When SrNb2O6 (P21/c) is measured, the volume is 13.18 Å³/atom (diffraction).
Task: estimate the r2SCAN result for SrNb$_{2}$O$_{6}$ (Pmma, orthorhombic).
Answer: average volume per atom 14 A^3/atom

Task: estimate the PBEsol result for RhPd3 (Pmmn).
Answer: average volume per atom 14 A^3/atom